Calculated properties

Within r²SCAN, Ra2GaTaO6 (Fm-3m, cubic) is found to have a mean atomic volume of 13.7 A^3/atom.
CdGaAlS4 (I-4, tetragonal) was studied in HSEsol, where its theoretical E_g^dir equals 3.21 eV and its ρ equals 3.65 g cm⁻³.
ordered CeSb0.5P0.5 (R-3m, rhombohedral) was studied in GGA-PBE, where its ρ equals 6.38 g cm⁻³, its decomposition energy ΔE_d (compound minus competing phases) equals 29 meV per atom, its cohesive energy per atom equals 4.99 eV atom⁻¹ and its density of states at the Fermi level equals 2.23 per eV per atom.
Within r²SCAN+rVV10, Zr3Be4As (R-3m, rhombohedral) is found to have a mean atomic volume of 15.1 A^3/atom.
When CdF2 (Fm-3m) is measured, the formation enthalpy is -700 kJ/mol (298 K, thermochemical tables). Within r²SCAN0, fluorite CdF2 (Fm-3m) is found to have a formation energy from the elements of -2.58 eV atom⁻¹.
Within r²SCANh, Ca3Co5O10 (P-1, triclinic) is found to have an E_g (r2SCANh) of 2.39 eV.
When Rb2O (Fm-3m) is measured, the volume is 25.52 Å³/atom (diffraction). antifluorite rubidium oxide was studied in GGA-PBE, where its mean atomic volume equals 27.0 A^3/atom.
HgBF4 (P-6m2, hexagonal) was studied in r²SCAN, where its formation energy from the elements equals -2.48 eV atom⁻¹.